r2SCAN+rVV10 predicts that As2 In4 Se3 (C2) has a cell volume per atom of 28.5 Å^3/atom.
r2SCAN+rVV10 predicts that LaNbS4 (P-1) has an abs((N_↑ − N_↓)/(N_↑ + N_↓)) at EF of 0.00 %.
Experiment gives Ga (Cmcm) a volume of 18.68 Å³/atom (257 K, diffraction). the learned potential PET-MAD, at its own relaxed structure and not DFT's predicts that Ga (Immm) has a volume after relaxation with a machine learning potential of 19.96 Å^3/atom, a ML-potential energy of formation for structures optimised with the same potential of 0.017 eV atom⁻¹ and an energy relative to competing phases from a machine-learning potential at its own optimized geometries of 17 meV atom⁻¹.
r2SCAN predicts that the (331) surface of HfPt6In (Fm-3m) has a specific surface energy of 2.04 J/m^2.
r2SCAN predicts that Ca1 La1 Mg1 O6 Ta1 (R3) has a shear elastic modulus of 82 GPa and a Young's modulus E of 206 GPa.
r2SCAN predicts that Ba3 O5 Ru1 (P4/ncc) has a largest local moment of 0.89 μ_B, a μ_0M_s of 0.00 T and a FM stabilisation energy against the most favourable competing order of -21 meV per magnetic atom.
r2SCAN+U predicts that Ca1 F7 Ni1 Y1 (P6_3mc) (remark: the magnetic order is undecided) has a largest local moment of 1.75 μ_B, a μ_0M_s of 0.14 T and a FM stabilisation energy against the most favourable competing order of 0.0 meV per magnetic atom.
r2SCAN+rVV10 gives S6 Sb3 V1 (P2_1/m) a density ρ of 4.28 g/cc, a decomposition energy ΔEd (compound minus competing phases) of 39 meV atom⁻¹ and a cohesive energy of the solid of 3.70 eV atom⁻¹.